compound; space group; case; functional; remark; result; experimental value
orthorhombic copper germanate; -; +1% (001) biaxial strain, out-of-plane dimension fixed; vdW-DF2; not the ground state; largest on-site spin moment 0.000 Bohr magnetons; -
manganese dioxide; No. 58; -; r2SCAN; -; largest on-site spin moment 2.523 Bohr magnetons; MnO2 (rutile, P42/mnm): ordered moment 2.34 μB (for Mn, neutron scattering)
InGa3VSb5; No. 160; -; HISS; -; largest on-site spin moment 2.239 Bohr magnetons; -
cubic perovskite lanthanum orthoferrite; -; -; HSE06; -; largest on-site spin moment 4.168 Bohr magnetons; LaFeO3 (Pnma): ordered moment 4 μB (for Fe, 290 K, neutron powder diffraction)
wolframite nickel(II) tungstate; -; +1.5% (010) biaxial strain; optB88-vdW; not the ground state; largest on-site spin moment 1.567 Bohr magnetons; NiWO4 (P2/c): ordered moment 2.25 μB (for Ni, by neutron diffraction, on a single crystal)
CoFeO3; No. 161; -; MS1; -; largest on-site spin moment 3.908 Bohr magnetons; -
Mn2RuC6As6; No. 162; -; LDA; -; largest on-site spin moment 3.963 Bohr magnetons; -
Cd2MnI5Cl; No. 8; -3% uniaxial deformation along [100]; PBEsol+SOC; -; "largest on-site spin moment 4.351 Bohr magnetons; magnitude of the largest atomic orbital magnetic moment 0.018 Bohr magnetons"; -
NiZrF6; No. 225; -; r2SCAN; -; largest on-site spin moment 1.784 Bohr magnetons; -
manganese(II) hexafluorotitanate; No. 225; -1% uniaxial deformation along [111]; MS-B86bl; -; "largest on-site spin moment 4.625 Bohr magnetons; E(ε) − E(0) 0.319 meV/atom; uniaxial normal stress (compression negative) -0.443 GPa"; -
NiGeF6; No. 148; -; LDA; -; largest on-site spin moment 1.688 Bohr magnetons; -
K2MnCl4Br2; No. 139; +1.2% (001) biaxial strain; r2SCAN; -; "largest on-site spin moment 3.068 Bohr magnetons; E(ε) − E(0) 0.524 meV/atom; mean biaxial stress (tension positive) 0.252 GPa"; -
Ba2CrSbO6; No. 225; -; HISS; -; largest on-site spin moment 2.636 Bohr magnetons; -
HfTi2Ag3; No. 123; in the unit cell of HfTi2Zn3; N12-SX; -; largest on-site spin moment 0.851 Bohr magnetons; -
BaRhAsO6; No. 149; in the unit cell of BaRhSbO6; LDA+SOC; -; "largest on-site spin moment 0.392 Bohr magnetons; magnitude of the largest atomic orbital magnetic moment 0.039 Bohr magnetons"; -
Mg3MnO4; No. 221; -; r²SCAN+rVV10; -; largest on-site spin moment 4.245 Bohr magnetons; -